First-principles data

FeHoO3 perovskite / HSE06+D3 / volume 10.9 Å³/atom; vs measured: volume 11.22 Å³/atom (diffraction)
LaOs2 (P63/mmc) / LAK / volume 20.0 Å³/atom; vs measured: LaOs2 (Fd-3m): volume 19.29 Å³/atom (diffraction)
Fe-Mn-Ga compound Fe2MnGa (Fm-3m) / vdW-DF-cx / volume 11.1 Å³/atom
hexagonal GaPtMn (P63/mmc) / BLYP / volume 16.0 Å³/atom; vs measured: volume 15.08 Å³/atom (diffraction)
MgLiPO4 (Pnma) / r2SCAN0 / volume 9.8 Å³/atom; vs measured: volume 10.05 Å³/atom (diffraction)
sodium titanium oxide Na2Ti6O13 (C2/m) / MS2 / volume 12.2 Å³/atom; vs measured: volume 12.20 Å³/atom (diffraction)
zirconium tungsten oxide ZrW2O8 (P213) / PBE / volume 18.2 Å³/atom; vs measured: volume 17.44 Å³/atom (diffraction)
Th3P4-type La3Se4 / revTPSS / volume 26.4 Å³/atom; vs measured: volume 26.45 Å³/atom (diffraction)
pyrite-type MnTe2 (Pa-3) / LDA / volume 20.6 Å³/atom; vs measured: volume 27.89 Å³/atom (diffraction)
C15 V2Hf (Fd-3m) / r2SCAN0 / volume 17.7 Å³/atom; vs measured: volume 16.80 Å³/atom (diffraction)
pyrite-type OsS2 / SCAN / volume 14.8 Å³/atom; vs measured: volume 14.79 Å³/atom (diffraction)
GdPt2 (Fd-3m) / PBE+D3 / volume 18.5 Å³/atom; vs measured: volume 18.54 Å³/atom (diffraction)
ZrSnS3 (Pnma) / revPBE+D3 / volume 22.3 Å³/atom; vs measured: volume 23.63 Å³/atom (295 K, diffraction)
orthorhombic ZnCu2SiS4 / vdW-DF-cx / volume 17.8 Å³/atom; vs measured: volume 18.26 Å³/atom (296 K, diffraction)
B2 IrY / PBE+D3 / volume 19.5 Å³/atom; vs measured: volume 19.65 Å³/atom (diffraction)
CsB3O5 (P212121) / HSE06 / volume 14.0 Å³/atom; vs measured: volume 13.35 Å³/atom (diffraction)
Gd-In compound GdIn3 (Pm-3m) / PBE+D3 / volume 24.3 Å³/atom
GdRu2 (P63/mmc) / HSE06+D3 / volume 17.0 Å³/atom
Tl3PS4 (Pnma) / PBE / volume 29.5 Å³/atom; vs measured: volume 26.53 Å³/atom (diffraction)
A15 GaCr3 / BEEF-vdW / volume 12.2 Å³/atom; vs measured: volume 12.58 Å³/atom (diffraction)
lanthanum nickel carbide LaNiC2 (Amm2) / RPBE / volume 14.3 Å³/atom
FeBaSi4O10 (P4/ncc) / AM05 / volume 14.5 Å³/atom; vs measured: volume 14.19 Å³/atom (diffraction)
Be3Mn4Si3O12S (P-43n) / r2SCAN / volume 12.3 Å³/atom; vs measured: volume 12.14 Å³/atom (diffraction)
SbSBr (Pnma) / HSE06 / volume 29.1 Å³/atom; vs measured: volume 26.75 Å³/atom (diffraction)